Nb
functional: r2SCAN
density of states within about 0.2 eV of the Fermi level: 1.465 states/eV per atom
mean Fermi velocity: 5.802 10⁵ m/s

L11 CuPt, neutral copper-on-platinum antisite defect, in the copper-rich limit, using a cell of 32 atoms
functional: MACE-MPA-0 (machine-learned potential)
formation energy: -0.05 eV

In3Ga2P3As2 (R3m)
functional: MACE-MPA-0 (machine-learned potential)
elastic constant C44: 24.59 GPa
Poisson's ratio (Hill average): 0.310
Vickers hardness (empirical estimate): 4.267 GPa

dhcp Co
functional: LDA
density of states within about 0.2 eV of the Fermi level: 0.984 states/eV per atom
mean Fermi velocity: 3.046 10⁵ m/s
spin polarisation near the Fermi level: -64.47 %
largest spin moment on one atom: 1.593 μB
experiment: Co (phase not stated): ordered moment 1.71 μB (for Co, spin moment, 3d plus 4s, neutron diffraction)

Ga3AsP2 (Cc)
functional: r2SCAN
mean distance from Ga to its 4 nearest neighbours: 2.391 Å

rhombohedral Bi2Se3, isolated sheet, number of layers: 2
functional: HSE06
electron affinity: 4.98 eV

MoWN2 (Pmc21), neutral vacant molybdenum site, 32 atoms per supercell
functional: PBEsol
density of states within about 0.4 eV of the Fermi level: 0.411 states/eV per atom

rutile VO2(001) surface (P42/mnm), 4.3 Å thick layer
functional: PBE
density of states within about 0.2 eV of the Fermi level: 0.363 states/eV per atom
spin polarisation near the Fermi level: 98.81 %
largest spin moment on one atom: 0.631 μB

CoMnS2 (P-3m1)
functional: PBE
remark: doubtful: it includes the strain energy of another functional's geometry
formation energy: -0.44 eV/atom

NaCuSe (P4/nmm), (100) surface, 10.1 Å film
functional: revPBE
ionization energy: 3.33 eV

MoSiC2 (P63mc)
functional: PET-MAD-S 1.6 (machine-learned potential)
shear modulus (Hill average): 101.4 GPa
Young's modulus (Hill average): 262.4 GPa
elastic constant C11: 365.9 GPa
elastic constant C12: 132.4 GPa
elastic constant C13: 122.1 GPa
elastic constant C33: 434.6 GPa

ZnMg4O5 (R-3m), copper at the zinc position, 1 in every 4 substituted
functional: PBE
net spin moment of the cell: 1.001 μB
largest spin moment on one atom: 0.598 μB

BaS, slab model of the (110) surface, ~11 Å thick, outermost Ba replaced by Pb
functional: PBEsol
mean distance to the nearest neighbour: 2.970 Å
height between the outermost atoms: 8.541 Å
distance from a replaced site to the nearest atom of the rest of the film: 2.865 Å

Zr3CN2 (P-3m1), neutral vacant nitrogen site, 24-site supercell, all Δμ = 0 relative to the elemental phases
functional: PET-MAD-S 1.6 (machine-learned potential)
formation energy: 3.34 eV

Mg2GeSiN4 (P21), gallium at the silicon position, 1 in every 4 substituted
functional: r2SCAN+rVV10
theoretical widest gap near the Fermi level: 3.645 eV
theoretical gap between filled and empty levels: 0.000 eV

VMoCo2Si2 (Pmn21)
functional: MACE-MPA-0 (machine-learned potential)
volume: 12.2 Å³/atom

HfZrSi2SeS (P4mm)
functional: PET-OMAD-S (machine-learned potential)
highest zone-centre vibration of the computed cell: 383.4 cm⁻¹
energy of mixing from HfZrSi2S2 and HfZrSi2Se2 in the P4mm structure: 10.52 meV/atom

Zn2Cd4SeSTe4 (C2)
functional: PBE+D4
volume: 29.9 Å³/atom

MgCaH4(100) surface (P21/m), 17.3 Å thick layer
functional: HSE06+D3(BJ)
ionization energy: 6.48 eV

rhombohedral CrCl3, isolated sheet, layer number N = 1
functional: HSE06
largest spin moment on one atom: 3.005 μB

alpha-GeSe, isolated sheet, layer number N = 1
functional: rev-vdW-DF2
electron affinity: 3.54 eV
experiment: GeSe (Pnma): electron affinity 4.27 eV (ionisation energy less the band gap)

SrAu2O4 (I41/a)
functional: HSE06@PBE
theoretical band gap: 3.31 eV

GeBi2S2Te2 (R3m)
functional: r2SCAN+rVV10
mean electron effective mass: 0.22 m_e

WMo3S8 (Cm), sheet, 1 layer
functional: r2SCAN+rVV10
remark: doubtful
hole mass (harmonic mean over directions): 2.864 m_e